We ran r2SCAN on the Sr-Rh-Zn compound SrRh$_2$Zn$_2$ (#139) and found that its energy above hull (E$_{hull}$) is 70 meV/atom.
We ran r2SCAN on Au-197 Moessbauer spectrometry of La-Au-In compound La$_6$AuIn$_5$ (#71) and found that its quadrupolar splitting for Au is 0.27 mm/s, its gold electric field gradient (V$_{zz}$) is 2.52 ×10²¹ V/m² and its quadrupole asymmetry parameter for gold is 0.27.
We ran r2SCAN+rVV10 on Ba2InGaSe5 (Cmc21) and found that its root-mean-square displacement of gallium atoms along a at 298 K is 0.107 Å, its √⟨u_b²⟩ of Ga at 298 K is 0.118 Å, its Ga c-axis RMS displacement at 298 K is 0.115 Å, its root-mean-square displacement of selenium atoms along a at 298 K is 0.108 Å, its √⟨u_b²⟩ of Se at 298 K is 0.135 Å and its Se c-axis RMS displacement at 298 K is 0.112 Å.
When the Cr-Co-Ir compound Cr$_2$Co$_3$Ir$_3$ (#187) is calculated with r2SCAN, the absolute value of eQV_zz/h at the iridium nucleus is 213 MHz and the highest ν$_{NQR}$(Ir) is 107 MHz.
When vanadium ruthenium silicide (VRu$_4$Si$_3$) (#123) is calculated with r2SCAN+SOC, the magnetic anisotropy energy density is -0.059 MJ/m³ and the E$_{MAE}$ is -0.037 meV per magnetic atom.
We ran G0W0 from r2SCAN, plus r2SCAN's shift by spin-orbit coupling on BaCuSF (P4/nmm) (on the r2SCAN structure) and found that its computed smallest direct gap is 3.13 eV. In the lab, BaCuSF (P4/nmm) shows a band gap of 3.2 eV (optical measurement).
We ran r2SCAN on YbPdP (I41md) and found that its phosphorus electric field gradient (V$_{zz}$) is -1.65 ×10²¹ V/m² and its quadrupole asymmetry parameter for phosphorus is 0.22.
We ran r2SCAN+rVV10 on ZnIn$_2$Se$_3$S (#1) and found that its square root of the per-axis mean-square displacement (MSD) of Zn at 0 K is 0.050 Å, its square root of the per-axis mean-square displacement (MSD) of In at 0 K is 0.042 Å, its square root of the per-axis mean-square displacement (MSD) of Se at 0 K is 0.045 Å and its square root of the per-axis mean-square displacement (MSD) of S at 0 K is 0.054 Å.
When strontium bismuth phosphide (Sr$_6$Bi$_2$P) (#14) is calculated with r2SCAN+rVV10, the formation energy from the elements is -0.95 eV per atom.
When IrPdPt6 (P4/mmm) is calculated with r2SCAN+SOC, the m$_{orb}$(Ir) for M ∥ c is 0.080 μB, the m$_{orb}$(Pd) for M ∥ c is -0.002 μB, the orbital moment μ$_L$ of Ir with magnetisation parallel to [110] is 0.098 μB and the orbital moment μ$_L$ of Pd with magnetisation parallel to [110] is -0.015 μB.
We ran r2SCAN+SOC on Hf2FeCo2 (Immm) and found that its Hf orbital moment for magnetization along the b axis is 0.002 μB and its m$_{orb}$(Hf) for M ∥ c is -0.019 μB.
When lithium thallium iridium oxide (Li$_6$TlIrO$_6$) (#166) is calculated with r2SCAN, the iridium electric field gradient (V$_{zz}$) is 28.9 ×10²¹ V/m², the quadrupole asymmetry parameter for iridium is 0.29, the absolute value of eQV_zz/h at the iridium nucleus is 569 MHz and the highest ν$_{NQR}$(Ir) is 289 MHz.
We ran r2SCAN+rVV10 on Sr$_4$AsS$_2$ (#63) and found that its minimum Sr–S interatomic distance is 2.92 Å and its minimum Sr–As interatomic distance is 3.13 Å.
When the Fe-Pd-Cu compound Fe$_2$Pd$_7$Cu$_2$ (#12) is calculated with r2SCAN+SOC, the magnetic anisotropy energy density is 0.27 MJ/m³, the E$_{MAE}$ is 0.13 meV per magnetic atom, the magnetocrystalline anisotropy field μ₀H_A is 1.1 T, the magnetic hardness parameter κ is 0.94 and the theoretical maximum energy product is 78 kJ/m³.
We ran r2SCAN+SOC on the Mn-Au compound MnAu$_3$ (#123) and found that its magnetic anisotropy energy density is -1.15 MJ/m³ and its E$_{MAE}$ is -0.49 meV per magnetic atom.
When the 197Au Mössbauer spectrum of Sc5CoAu2 (Pbam) is calculated with r2SCAN, the quadrupolar splitting for Au is -3.15 mm/s, the gold electric field gradient (V$_{zz}$) is -29.0 ×10²¹ V/m² and the quadrupole asymmetry parameter for gold is 0.37.
We ran HSE06+SOC on p-type carriers in elpasolite-type (NH$_4$)$_2$NaInF$_6$ (remark: The holes are so heavy that they may hop rather than move in bands, which the calculation assumes) and found that its Seebeck coefficient (1e+18 cm⁻³ doping, 600 K) is 936 μV K⁻¹, its Seebeck coefficient (1e+19 cm⁻³ doping, 600 K) is 738 μV K⁻¹, its Seebeck coefficient (1e+20 cm⁻³ doping, 600 K) is 540 μV K⁻¹ and its Seebeck coefficient (1e+21 cm⁻³ doping, 600 K) is 341 μV K⁻¹.
When antisite O on the S sublattice in La$_3$ONS$_2$ (#12) (4i site, fractional coordinates 0.21, 0, 0.16, growth regime where this defect forms most readily) is calculated with r2SCAN with HSE06 band edges, the formation energy at the VBM for charge state 0 is 0.87 eV.
We ran r2SCAN on Ir-193 Moessbauer spectrometry of Ta-Co-Ir-Pt compound TaCoIrPt (#47) and found that its quadrupolar splitting for Ir is 0.78 mm/s, its iridium electric field gradient (V$_{zz}$) is 4.93 ×10²¹ V/m² and its quadrupole asymmetry parameter for iridium is 0.44.
We ran r2SCAN+rVV10 on the monoclinic Sr$_2$Ru$_3$O$_{10}$(110)/orthorhombic Ba$_3$P$_4$(100) interface (remark: this method failed a lab check: work of separation) and found that its interface separation energy is 3.13 J/m².
When amorphous Al0.8La0.2O1.5 on Ge is calculated with r2SCAN (remark: a learned potential made the glass; this method failed its lab check), the density ρ of the insulating film is 3.713 g/cc and the high-frequency dielectric constant of the insulator is 2.930.
We ran r2SCAN+SOC on Y3Co4Al4 (I-43m) and found that its magnetic anisotropy energy density is 0.064 MJ/m³ and its E$_{MAE}$ is 0.019 meV per magnetic atom.
We ran r2SCAN with HSE06 band edges on a Nb-for-Zr substitution in K$_2$Zr(BO$_3$)$_2$ (#166) (at the defect's most favorable μ limit) and found that its formation energy at the VBM for charge state +1 is -2.83 eV, its formation energy at the VBM for charge state 0 is 0.55 eV and its formation energy at the VBM for charge state -1 is 5.28 eV.
We ran r2SCAN+SOC on the V-Al-Sn compound V$_6$AlSn (#200) and found that its magnetic anisotropy energy density is -0.091 MJ/m³ and its E$_{MAE}$ is -0.011 meV per magnetic atom.
We ran r2SCAN on paired Ga-on-Ge and Ge-on-Ga antisites in Ga$_2$GeO$_5$ (#63) (charge: 0) and found that its E$_f$ (close antisite pair) is 0.26 eV.
When the Co-Ni-Pt compound CoNi$_{14}$Pt (#38) is calculated with r2SCAN, the cobalt electric field gradient (V$_{zz}$) is 0.65 ×10²¹ V/m², the quadrupole asymmetry parameter for cobalt is 0.42, the absolute value of eQV_zz/h at the cobalt nucleus is 6.58 MHz, the highest ν$_{NQR}$(Co) is 1.38 MHz, the platinum electric field gradient (V$_{zz}$) is -1.28 ×10²¹ V/m² and the quadrupole asymmetry parameter for platinum is 0.53.
We ran r2SCAN+rVV10 with dielectric-dependent hybrid r2SCAN band edges on a film of tetragonal ZnSiAs$_2$(110) on cubic SiGe(110) (remark: not checked against measurements) and found that its valence band offset E$_v$(ZnSiAs$_2$) − E$_v$(SiGe) is -0.51 eV and its conduction band offset E$_c$(ZnSiAs$_2$) − E$_c$(SiGe) is 0.24 eV.
When strontium gold selenide (SrAu$_2$Se$_2$) (#141) is calculated with r2SCAN+rVV10, the absolute value of eQV_zz/h at the gold nucleus is 557 MHz and the highest ν$_{NQR}$(Au) is 283 MHz.
We ran r2SCAN with HSE06 band edges on antisite Ba on the Hf sublattice in barium hafnium nitride (BaHfN$_2$) (#129) (at the defect's most favorable μ limit) and found that its formation energy at the VBM for charge state -1 is 3.37 eV and its formation energy at the VBM for charge state -2 is 4.76 eV.
We ran r2SCAN+SOC on CrNiAs (P-62m) and found that its m$_{orb}$(Cr) for M ∥ c is -0.005 μB, its orbital moment of Cr for a-axis magnetisation is -0.010 μB and its orbital moment of Ni for a-axis magnetisation is 0.012 μB.
We ran HSE06+SOC on holes in CuCoZrS4 (Imma) and found that its Seebeck coefficient (1e+18 cm⁻³ doping, 900 K) is 369 μV K⁻¹, its Seebeck coefficient (1e+19 cm⁻³ doping, 900 K) is 494 μV K⁻¹, its Seebeck coefficient (1e+20 cm⁻³ doping, 900 K) is 305 μV K⁻¹ and its Seebeck coefficient (1e+21 cm⁻³ doping, 900 K) is 129 μV K⁻¹.
When a Sr self-interstitial in barium strontium oxide (Ba$_3$SrO$_4$) (#65) (at the defect's most favorable μ limit) is calculated with r2SCAN with HSE06 band edges (remark: further charges may be stable), the formation energy at the VBM for charge state +2 is -2.56 eV and the formation energy at the VBM for charge state +1 is 0.83 eV.